Computed values

We ran PET-MAD-S 1.6+D3(BJ) (machine-learned potential) on MgBr2 (R-3m) and found that its G_H is 12.65 GPa, its VRH Young's modulus is 31.40 GPa, its C11 is 64.11 GPa, its C12 is 14.82 GPa, its C13 is 5.65 GPa and its C33 is 24.29 GPa.
When ordered In0.2Ga0.4Al0.4N (Cm) is calculated with PET-MAD-S 1.6+D3(BJ) (machine-learned potential), the G_H is 105.4 GPa, the VRH Young's modulus is 266.8 GPa, the Poisson's ratio (Hill) is 0.266, the H_V (empirical estimate) is 15.91 GPa, the v_L (polycrystal) is 7.814 km s⁻¹ and the polycrystalline transverse sound velocity is 4.413 km s⁻¹.
We ran MACE-MPA-0 (machine-learned potential) on ordered Hf0.75Ti0.25Si (Cmmm) and found that its G_H is 48.04 GPa, its VRH Young's modulus is 125.7 GPa, its Poisson's ratio (Hill) is 0.308, its v_L (polycrystal) is 4.679 km s⁻¹, its polycrystalline transverse sound velocity is 2.464 km s⁻¹ and its elastic Debye temperature θ_D is 311.6 K.
We ran PET-OMat-S (machine-learned potential) on FeNiAgPb (P4mm) and found that its G_H is 8.02 GPa, its VRH Young's modulus is 23.28 GPa, its C11 is 81.53 GPa, its C12 is 80.06 GPa, its C13 is 70.27 GPa and its C33 is 104.5 GPa.
We ran SevenNet-l3i5 (machine-learned potential) on cubic SrTiO3 (Pm-3m) and found that its G_H is 99.72 GPa, its VRH Young's modulus is 249.1 GPa, its C11 is 300.5 GPa, its C12 is 97.94 GPa, its C44 is 98.69 GPa and its Poisson's ratio (Hill) is 0.249. Experimentally, it has a shear modulus of 116.8 GPa, a Young's modulus of 285 GPa, a C11 of 316 GPa (cubic, single crystal, 298 K, adiabatic), a C12 of 102.7 GPa (single crystal, 300 K), a C44 of 124 GPa (single crystal) and a Poisson's ratio of 0.232 (bulk).
When SC16 GaAs is calculated with r²SCAN+rVV10, the G_H is 52.54 GPa, the VRH Young's modulus is 127.6 GPa, the C11 is 142.4 GPa, the C12 is 40.56 GPa, the C44 is 53.64 GPa and the Poisson's ratio (Hill) is 0.215. When GaAs (F-43m) is measured, the Young's modulus is 116 GPa. When GaAs (phase not stated) is measured, the shear modulus is 46.6 GPa (isotropic average). When GaAs (sphalerite, F-43m) is measured, the Poisson's ratio is 0.29.
We ran SevenNet-0 (machine-learned potential) on Mg3ZnSe4 (Cmmm) and found that its G_H is 28.23 GPa, its VRH Young's modulus is 74.37 GPa, its Poisson's ratio (Hill) is 0.317, its v_L (polycrystal) is 4.803 km s⁻¹, its polycrystalline transverse sound velocity is 2.485 km s⁻¹ and its elastic Debye temperature θ_D is 302.0 K.
When MnFe2 (P-3m1) is calculated with MACE-MPA-0 (machine-learned potential), the G_H is 78.39 GPa, the VRH Young's modulus is 191.3 GPa, the C11 is 275.7 GPa, the C12 is 50.95 GPa, the C13 is 14.29 GPa and the C33 is 315.3 GPa.
When CaCd2Sb2 (P-3m1) is calculated with PBEsol, the G_H is 19.71 GPa, the VRH Young's modulus is 51.73 GPa, the C11 is 85.38 GPa, the C12 is 34.60 GPa, the C13 is 26.36 GPa and the C33 is 71.44 GPa.
We ran AM05 on TiSiO4 (F-43m) and found that its G_H is 25.61 GPa, its VRH Young's modulus is 71.50 GPa, its C11 is 137.1 GPa, its C12 is 103.5 GPa and its C44 is 33.98 GPa.
When InN (P-6m2) is calculated with GFN1-xTB (tight binding) (remark: doubtful: the cell is unstable against strain in DFT), the G_H is 24.89 GPa, the VRH Young's modulus is 69.36 GPa, the Poisson's ratio (Hill) is 0.393, the v_L (polycrystal) is 4.496 km s⁻¹, the polycrystalline transverse sound velocity is 1.885 km s⁻¹ and the elastic Debye temperature θ_D is 255.8 K. As measured, InN (P63mc) has a Debye temperature of 660 K (calorimetric, fit over narrow temperature range, heat capacity Debye fit).
We ran PET-OMat-S (machine-learned potential) on IrNi7Si8 (Cm) and found that its G_H is 69.61 GPa, its VRH Young's modulus is 183.8 GPa, its Poisson's ratio (Hill) is 0.320, its v_L (polycrystal) is 6.179 km s⁻¹, its polycrystalline transverse sound velocity is 3.177 km s⁻¹ and its elastic Debye temperature θ_D is 457.0 K.